| Crystal | Symmetry | Case | Method | Result | measured |
|---|---|---|---|---|---|
| Chevrel-phase Mo3Te4 | - | - | r2SCAN | lattice parameter a 10.40 Å; lattice parameter c 11.90 Å | a = 10.179, c = 11.674 Å (trigonal Chevrel phase, hexagonal setting, diffraction) |
| Al5PtCo2Ir2 | C2/m, No. 12 | - | r2SCAN | density of states within about 0.4 eV of the Fermi energy 0.343 states/eV per atom | - |
| BiGaIn6 | P4/mmm, No. 123 | - | LDA | density of states within about 0.4 eV of the Fermi energy 0.456 states/eV per atom | - |
| AlVF5 | Immm, No. 71 | (001) facet, slab thickness = 7.6 Å | HSE06 | theoretical band gap 4.17 eV | - |